First-principles data

Compound; Space group; Case; Method; Result; measured
Pd2Pt6In; Imm2; -; DFT (r2SCAN); "lattice constant a 3.933 Å; lattice constant b 8.432 Å; lattice constant c 8.443 Å; density 17.77 g/cm³; mean distance to the nearest neighbour 2.785 Å; shortest distance from In to its first shell of neighbours 2.787 Å"; -
alpha-tetrathiafulvalene (C₆H₄S₄); P2₁/c, No. 14; under 1 GPa; r²SCAN+D3(BJ); "lattice constant a 7.148 Å; lattice constant b 3.780 Å; lattice constant c 13.41 Å; density 1.908 g/cm³; mean distance to the nearest neighbour 1.306 Å; shortest distance from C to its first shell of neighbours 1.079 Å"; C6H4S4 (P21/c): a = 7.352, b = 4.018, c = 13.901 Å (single crystal, 290 K, single-crystal X-ray diffraction, on the paper's own axes)